- Rb2K2O(O2) (space group Pmmm): HSE06 theoretical direct band gap 3.14 eV
- Cs-Ca-Bi compound CsCaBi (space group P4/nmm): r²SCAN ε∞ (r2SCAN) 6.12
- Li2CO3 (space group C2/m): r2SCAN+rVV10 atomic volume 9.9 Å3/atom; vs observed: Li2CO3 (C2/c): volume = 9.74 Å³/atom (diffraction)
- scheelite YbVO4: the free ion's multiplets effective magnetic moment of the free f ion at 300 K 4.5 μB
- FePdCl6 (space group C2): r2SCAN+U+rVV10 (remark: the magnetic order is undecided) net magnetization 0.50 μB/atom
- Nb5Te4 (niobium telluride) (space group I4/m): r2SCAN+rVV10 theoretical density 8.23 g/cc, ΔE vs. competing phases 3 meV/atom, cohesion energy 5.34 eV atom⁻¹, DOS(EF) 0.55 per eV per atom
- CdSe (space group Fm-3m): r2SCAN+rVV10 ΔE vs. competing phases 58 meV/atom
- LaAuTe (space group Pnma): HSE06 theoretical direct band gap 0.18 eV